tetragonal MnFe<sub>2</sub>Co<sub>3</sub> in No. 123; GGA-PBEsol; unit-cell edge length a 2.812 angstrom; c-axis lattice parameter 8.445 angstrom; ρ<sub>calc</sub> 8.542 g/cm^3; average distance from each atom to its closest neighbor 2.425 angstrom
rhombohedral In<sub>7</sub>P<sub>2</sub>AsSb<sub>4</sub> in No. 160; r²SCAN (remark: without LO-TO splitting); highest Γ-point phonon frequency 303 cm^-1
Hf2ZrAu3Ag3Zn3 in Imm2; PET-OMat-S (machine-learned potential); VRH shear modulus G 23.12 GPa; Young's modulus (Voigt–Reuss–Hill average) 65.23 GPa; highest Γ-point phonon frequency of the simulation cell 181.6 cm^-1; mixing enthalpy with respect to F-43m HfAuAgZn and F-43m ZrAuAgZn -0.202 meV atom⁻¹; polycrystalline Poisson's ratio ν (Hill average) 0.410; speed of sound (longitudinal, polycrystalline) 3.546 km s⁻¹
Sn3SiGe4 in P-43m; PET-OMAD-S (machine-learned potential); mean atomic volume 26.5 Å^3/atom
tetragonal Sr<sub>2</sub>RhAg in No. 123; HISS; lowest Γ-point phonon frequency excluding acoustic modes (imaginary reported as negative) 68.36 cm^-1
rhombohedral CdZn<sub>5</sub>Te<sub>6</sub> in No. 160; Stillinger-Weber (force field); mean atomic volume 29.3 Å^3/atom
rocksalt InAs, +1% isotropic strain within the (001) plane; GGA-PBEsol (remark: without LO-TO splitting); highest Γ-point phonon frequency 132 cm^-1 [measured: unstrained InAs (zinc blende, F-43m): highest zone-centre phonon = 218.7 cm⁻¹ (300 K, micro-Raman backscattering)]
orthorhombic ScIn<sub>2</sub>AlN<sub>4</sub> in No. 65, pressure: 6 GPa; r²SCAN (remark: without LO-TO splitting); highest Γ-point phonon frequency 694 cm^-1
osbornite (TiN), +1.5% isotropic strain within the (001) plane; r2SCAN+D3(BJ); mean atomic volume 9.6 Å^3/atom [measured: unstrained TiN (Fm-3m): volume = 9.51 Å³/atom (diffraction)]
cubic ZrV<sub>4</sub>W in No. 216; r²SCAN; density of states within about 0.2 eV of the Fermi energy 1.466 states/eV per atom; free-carrier plasma energy averaged over all directions 2.760 eV; (ρλ)_avg over directions 11.88 10⁻¹⁶ Ω m²
tetragonal WSi in No. 129; r²SCAN; density of states within about 0.2 eV of the Fermi energy 0.229 states/eV per atom; ⟨v<sub>F</sub>⟩ 4.989 10⁵ m/s
trigonal SrSc<sub>2</sub>TiO<sub>6</sub> in No. 164; GGA-PBEsol; bulk modulus K 151 GPa
CsRb2BiF6 in R3; PET-MAD-S 1.6 (machine-learned potential) (remark: without LO-TO splitting); highest Γ-point phonon frequency 412 cm^-1
cubic K<sub>2</sub>TeI<sub>6</sub> in No. 225; r2SCAN50; mean atomic volume 42.9 Å^3/atom
cubic AgAu<sub>3</sub>In<sub>8</sub> in No. 221; OFR2; density of states within about 0.4 eV of the Fermi energy 0.338 states/eV per atom
SrMg3La2 in P4/mmm; GGA-PBEsol; bulk resistivity at room temperature 73.6 μΩ cm
monoclinic MgMn<sub>3</sub>SeTe<sub>3</sub> in No. 5; GGA-PBEsol; mean atomic volume 28.2 Å^3/atom
monoclinic SrGdO<sub>4</sub> in No. 8; GGA-PBEsol; spin polarisation near the Fermi level 99.07 %; VRH shear modulus G 29.10 GPa; Young's modulus (Voigt–Reuss–Hill average) 77.59 GPa; largest local spin magnetic moment μ<sub>spin</sub> 6.770 μ_B; polycrystalline Poisson's ratio ν (Hill average) 0.333; speed of sound (longitudinal, polycrystalline) 4.472 km s⁻¹
tetragonal Ba<sub>4</sub>NiZn in No. 123; HSE; density of states within about 0.2 eV of the Fermi energy 0.923 states/eV per atom
Rb4HCl2Br in P2/m, -1% uniaxial strain along [100]; B1WC; mean atomic volume 35.0 Å^3/atom
ScTa2Zn6 in P6/mmm; PET-OMat-S (machine-learned potential) (remark: without LO-TO splitting); highest Γ-point phonon frequency 250 cm^-1
hexagonal NbRhNi in No. 194; r²SCAN; mean atomic volume 13.9 Å^3/atom
monoclinic YCuSnSeS<sub>2</sub> in No. 9; GGA-PBEsol; ⟨ε<sub>∞</sub>⟩ 11.62; direction-averaged n(0) 3.409
monoclinic Sn<sub>4</sub>S<sub>2</sub>TeSe in No. 6; SCAN+rVV10; directional harmonic mean hole mass ⟨1/m<sub>h</sub>*⟩⁻¹ 0.334 m₀